First-principles data

Task: estimate the HSE06 result for Rh₂TiSn (space group #139).
Answer: cell length a 4.119 Å and c-axis length 7.238 Å

Task: estimate the revPBE result for Be₄B (space group #129).
Answer: cell length a 3.370 Å and c-axis length 7.050 Å
Experimentally, it has a = 3.38, c = 7.06 Å (295 K).

Task: estimate the PBE+D3 result for lacunar spinel GaV₄Se₈ (space group #216).
Answer: cell length a 10.063 Å
In experiments on it, a = 10.141 Å (cubic lacunar spinel, powder, 300 K, x-ray diffraction).

Task: estimate the r²SCAN-L result for TlAsSe₂ (space group #14).
Answer: cell length a 6.405 Å, b 24.266 Å, c-axis length 12.725 Å and β 108.10 °

Task: estimate the AM05 result for Nb (space group Im-3m).
Answer: cell length a 3.269 Å
Measurements on it find a = 3.3 Å (293 K, X-ray diffraction).

Task: estimate the optB88-vdW result for cubic SiP₂.
Answer: cell length a 5.774 Å
When SiP2 (Pa-3) is measured, a = 5.681 Å (diffraction).

Q: What does RPBE give for uvarovite garnet Ca₃Cr₂Si₃O₁₂?
A: The cell length a is 12.240 Å.
Experiment gives it a = 11.999 Å (garnet, 299 K, X-ray diffraction).

Task: estimate the HSEsol result for Yb2Ni12P7 (space group P-6).
Answer: cell length a 8.908 Å and c-axis length 3.584 Å
When Yb2Ni12P7 (P-6) is measured, a = 9.051, c = 3.658 Å (diffraction).

Q: What does optB88-vdW give for FeB-type TiSi (space group #62)?
A: The cell length a is 6.562 Å, the b is 3.642 Å and the c-axis length is 5.008 Å.
Experimentally, it has a = 6.55, b = 3.64, c = 4.99 Å (published cell of synthetic TiSi, on the paper's own axes).

Q: What does BLYP give for spinel HgCr₂S₄?
A: The cell length a is 10.543 Å.
Experiment gives it a = 10.201 Å (spinel).

Q: What does r²SCAN+D3 give for full-Heusler Co₂MnGe?
A: The cell length a is 5.660 Å.
As measured, it has a = 5.743 Å (L2_1 Heusler, bulk).

Task: estimate the HSE06 result for tetragonal perovskite BaTiO₃.
Answer: cell length a 3.950 Å and c-axis length 4.137 Å
In the lab, it shows a = 3.998, c = 4.035 Å (295 K, powder XRD).

Q: What does r²SCANh give for CaB₆ (space group #221)?
A: The cell length a is 4.134 Å.
Experiment gives it a = 4.145 Å (cubic).

Q: What does PBE give for KAg₂SbS₃ (space group #2)?
A: The cell length a is 6.875 Å, the b is 9.555 Å, the c-axis length is 11.084 Å, the α is 91.45 ° and the angle between the a and b axes is 89.94 °.

Task: estimate the PBE0 result for Ba4Cu3Ge20 (space group Pm-3n).
Answer: cell length a 10.707 Å
In the lab, it shows a = 10.676 Å (diffraction).

Task: estimate the rev-vdW-DF2 result for ThSi2 (space group P6/mmm).
Answer: cell length a 4.126 Å and c-axis length 4.144 Å
As measured, it has a = 4.136, c = 4.126 Å (AlB2 type, high-temperature phase).